Calculated properties

| Formula | Symmetry | Case | Theory | Remark | Result | expt. |
|---|---|---|---|---|---|---|
| Mn2FeCoHfZrSi4 | P2, #3 | - | WC | - | density of states within about 0.4 eV of the Fermi energy 0.704 states/eV per atom; electron spin polarization in an energy window around E_F -30.68 %; largest atomic spin magnetic moment 2.235 Bohr magnetons | - |
| SrCo3Ga2 | P6/mmm, #191 | - | vdW-DF-cx | - | density of states within about 0.4 eV of the Fermi energy 1.238 states/eV per atom; electron spin polarization in an energy window around E_F -50.58 %; largest atomic spin magnetic moment 0.662 Bohr magnetons | - |
| monoclinic wolframite-type cupric tungstate | P2/c, #13 | +2% biaxial strain in the (010) plane | LDA | not the ground state | density of states within about 0.4 eV of the Fermi energy 0.291 states/eV per atom; electron spin polarization in an energy window around E_F -15.41 %; largest atomic spin magnetic moment 0.497 Bohr magnetons | unstrained CuWO4 (P-1): ordered moment 0.67 μB (for Cu) |
| Pd5PtCu2 | I4/mmm, #139 | - | PBEsol | - | density of states within about 0.4 eV of the Fermi energy 0.971 states/eV per atom; isotropic shear modulus μ (Hill approximation) 68.25 GPa; VRH-averaged elastic modulus E 184.4 GPa; maximum zone-centre phonon frequency ω_max of the modelled cell 266.0 cm-1; energy relative to the composition-weighted average of Pd3Cu and Pt3Cu in their Pm-3m forms -5.542 meV atom⁻¹; Poisson's ratio ν_H in the Hill approximation 0.351 | - |
| Ta3As5 | Cmcm | - | optB88-vdW | doubtful: this method may have relaxed the cell to another structure than the given one | density of states within about 0.4 eV of the Fermi energy 0.569 states/eV per atom | - |
| RuTi2 | I4/mmm, #139 | - | HSE06 | - | density of states within about 0.4 eV of the Fermi energy 0.718 states/eV per atom; maximum zone-centre phonon frequency ω_max of the modelled cell 362.9 cm-1 | - |
| TiAg3 | P6_3/mmc, #194 | - | AM05 | - | density of states within about 0.4 eV of the Fermi energy 1.020 states/eV per atom; electron spin polarization in an energy window around E_F 16.02 %; largest atomic spin magnetic moment 0.564 Bohr magnetons | - |
| SnTeSe | P1 | - | LDA | - | density of states within about 0.4 eV of the Fermi energy 0.459 states/eV per atom; energy relative to the composition-weighted average of SnSe2 and SnTe2 in their P-3m1 forms 28.16 meV atom⁻¹ | - |
| CaMg2Pt2 | I4/mmm, #139 | - | LDA | - | density of states within about 0.4 eV of the Fermi energy 0.340 states/eV per atom | - |
| W2Nb2GeSi7 | P4mm | - | LDA | - | density of states within about 0.4 eV of the Fermi energy 0.251 states/eV per atom | - |
| V2MnIr3 | P4/mmm, #123 | - | WC | - | density of states within about 0.4 eV of the Fermi energy 1.221 states/eV per atom; electron spin polarization in an energy window around E_F -23.28 %; largest atomic spin magnetic moment 3.324 Bohr magnetons | - |
| Lu2HfN3 | P-3m1, #164 | - | HSE12 | - | density of states within about 0.4 eV of the Fermi energy 0.137 states/eV per atom | - |
| Al4Sb3N | Cm | - | LDA | - | density of states within about 0.4 eV of the Fermi energy 0.234 states/eV per atom | - |
| Sc4HfTiIn6 | I4/mmm, #139 | +2.25% biaxial strain in the (001) plane, other dimensions held | PBEsol | doubtful: two programs disagree under PBEsol | density of states within about 0.4 eV of the Fermi energy 0.807 states/eV per atom | - |
| Sc2RuIr | P4/mmm | - | LDA | - | density of states within about 0.4 eV of the Fermi energy 0.548 states/eV per atom | - |
| Mo3RuCN | C2 | - | LDA | - | density of states within about 0.4 eV of the Fermi energy 0.662 states/eV per atom | - |
| Sr3CaAg6In2 | Pm, #6 | - | GAM | - | density of states within about 0.4 eV of the Fermi energy 0.558 states/eV per atom; energy relative to the composition-weighted average of Sr2Ag3In and Ca2Ag3In in their Cm forms 3.154 meV atom⁻¹ | - |
| PbGeTe4 | I422 | - | PBEsol | - | density of states within about 0.4 eV of the Fermi energy 0.272 states/eV per atom; maximum zone-centre phonon frequency ω_max of the modelled cell 165.3 cm-1 | - |
| Hf2ZrRh6Ga3 | Immm | - | SG4 | - | density of states within about 0.4 eV of the Fermi energy 0.296 states/eV per atom; energy relative to the composition-weighted average of HfRh2Ga and ZrRh2Ga in their I4/mmm forms -0.193 meV atom⁻¹ | - |
| ZrTi2SSe5 | Cm, #8 | - | BEEF-vdW | - | density of states within about 0.4 eV of the Fermi energy 0.323 states/eV per atom | - |
| ZrTiV10 | C2/m, #12 | - | WC | - | density of states within about 0.4 eV of the Fermi energy 1.642 states/eV per atom | - |
| Cr2MoSi | Ama2, #40 | - | BEEF-vdW | - | density of states within about 0.4 eV of the Fermi energy 0.701 states/eV per atom; energy relative to the composition-weighted average of Mo3Si and Cr3Si in their Pm-3n forms 52.69 meV atom⁻¹ | - |
| CoSn | Cmcm, #63 | - | LDA | - | density of states within about 0.4 eV of the Fermi energy 1.011 states/eV per atom; maximum zone-centre phonon frequency ω_max of the modelled cell 251.6 cm-1 | - |
| Hf4PbGeAs6 | I-42m | - | HSE06 | - | density of states within about 0.4 eV of the Fermi energy 0.347 states/eV per atom | - |
| CoNi2Cu3Sn6 | R-3, #148 | - | rVV10 | - | density of states within about 0.4 eV of the Fermi energy 0.512 states/eV per atom | - |
| Cd6S3Se2Te | C2/m | - | r²SCAN | - | density of states within about 0.4 eV of the Fermi energy 0.119 states/eV per atom | - |
| NiCu4 | I4/m, #87 | - | WC | - | density of states within about 0.4 eV of the Fermi energy 0.505 states/eV per atom | - |
| InGa2 | I4_1/amd, #141 | - | HSE06 | - | density of states within about 0.4 eV of the Fermi energy 0.393 states/eV per atom | - |
| V5Cr | Cmmm | - | HSE06 | doubtful: it relaxed to a cell whose proportions differ from the given one's by over 8% | density of states within about 0.4 eV of the Fermi energy 0.770 states/eV per atom | - |
| Sr2Pd2Au2Si3Ge | C2, #5 | - | LDA | - | density of states within about 0.4 eV of the Fermi energy 0.441 states/eV per atom; energy relative to the composition-weighted average of SrPdAuSi2 and SrPdAuGe2 in their I-4m2 forms -1.921 meV atom⁻¹ | - |
| Ti4S5Te3 | P3m1, #156 | - | r²SCAN | - | density of states within about 0.4 eV of the Fermi energy 0.465 states/eV per atom | - |
| Ta3Au2 | I4/mmm | - | HSE06 | - | density of states within about 0.4 eV of the Fermi energy 0.455 states/eV per atom | - |